Computed values

Li6Cl2I3Br (space group P1) was studied in hybrid DFT (HSE06) (remark: doubtful: it includes the strain energy of another functional's geometry), where its ΔH_mix relative to Li3ClI2 (Imm2) and Li3ClBr2 (Imm2) equals 3.401 meV per atom.
Within DD-RSH-CAM, RbLiHgTe (space group F-43m) is found to have a calculated direct band gap of 1.987 eV.
GdScO2 (space group R-3m) (same cell size and shape as LuScO2) was studied in hybrid DFT (HSE06), where its total magnetic moment per atom equals 1.75 Bohr magnetons per atom.
Within DFT (PBEsol), MgAs2S6 (space group C2/m) (remark: without LO-TO splitting) is found to have a top zone-centre optical mode of 407 1/cm.
Within DFT (PBEsol), Rb2NaRhF6 (space group Fm-3m) is found to have a cell volume per atom of 15.2 A^3/atom. Measurements on it find a volume of 15.31 Å³/atom (diffraction).
MgSnSi2Sb4 (space group I-4) was studied in DFT (r2SCAN) (remark: doubtful: it relaxed to a cell whose proportions differ from the given one's by over 8%), where its cell volume per atom equals 30.8 A^3/atom.
Within LDA+U, CsCoO2 (space group P4/nmm) (remark: not the ground state; doubtful: it relaxed to a cell whose proportions differ from the given one's by over 8%) is found to have an electron effective mass of 2.85 m0.
Sr2IrH5 (space group I4mm) (+2.4% [001] uniaxial strain) was studied in GW (G₀W₀@HSE06), where its calculated Eg equals 1.94 eV.
TiSnS2Te2 (space group P3m1) was studied in HSE06+D3(BJ) (remark: without LO-TO splitting), where its top zone-centre optical mode equals 341 1/cm.
Within DFT (PBEsol), Au3SbSe4 (space group I-42m) is found to have a ΔEf of 0.06 eV atom⁻¹.
ordered Hf0.5Zr0.5S1.5Se0.5 (space group Pm) (+2% [001] uniaxial strain) was studied in HSE06+D3, where its largest S–ligand distance in the first coordination shell equals 2.578 Å and its mean lateral strain ε_lat equals -0.357 %.
Within r²SCAN+SOC, Ta8CuRuRh2 (space group I4/mmm) (on the lattice of Zr8CuRuRh2) is found to have a near-Fermi-level density of states (DOS, window half-width ≈ 0.4 eV) of 1.049 states/eV per atom.
zinc-blende BP (space group F-43m) (+1% uniaxial strain along [110]) was studied in DFT (r2SCAN), where its cell volume per atom equals 11.7 A^3/atom. Experiment gives unstrained BP (F-43m) a volume of 11.77 Å³/atom (diffraction).
Within PET-OMat-S (machine-learned potential), NbPd4 (space group I4/m) is found to have a cell volume per atom of 15.6 A^3/atom.
Within PET-OMat-S (machine-learned potential), CoPt3 (space group I4/mmm) is found to have a bulk elastic modulus of 213 GPa.
Within HSEsol, ordered GaP0.5Sb0.5 (space group Cm) is found to have a cell volume per atom of 23.7 A^3/atom.
Within RPA@r²SCAN, Mg2ZrLi (space group P4/mmm) (remark: doubtful: it includes the strain energy of another functional's geometry) is found to have a ΔEf of 0.02 eV atom⁻¹.
Within DFT (PBEsol), CdZnSnSe4 (space group I-4) (+1% biaxial strain in the (001) plane) is found to have a strain energy Es of 0.712 meV per atom and an avg. in-plane stress (+ = tension) of 0.425 GPa.
TiMnRhSi (space group F-43m) was studied in SCAN, where its calculated Eg equals 0.70 eV.
Within SCAN, GaAsO3 (space group R3m) is found to have a ΔEf of -1.64 eV atom⁻¹.
Within DFT (PBEsol), BaScF5 (space group P4/mmm) is found to have a bulk elastic modulus of 103 GPa.
Within DFT (r2SCAN), B2NAs (space group P-4m2) (at 5 GPa) is found to have a minimum optical phonon frequency ω_min at the Γ point (imaginary modes negative) of 323.4 1/cm.
Within TASK, Fr2AsCl5 (space group I4mm) (-0.75% isotropic strain within the (001) plane) is found to have a calculated Eg of 4.15 eV.
Within DFT (PBEsol), Rb2Cs2HgP2 (space group R-3m) is found to have a minimum optical phonon frequency ω_min at the Γ point (imaginary modes negative) of 36.43 1/cm.